As measured, unstrained InSb (F-43m) has a volume of 33.98 Å³/atom (diffraction).
Q: What does MACE-MPA-0 (machine-learned potential) give for InSb in Pmmn (under biaxial strain of +1% in the (100) plane)?
A: The average volume per atom is 28.6 Å^3/atom.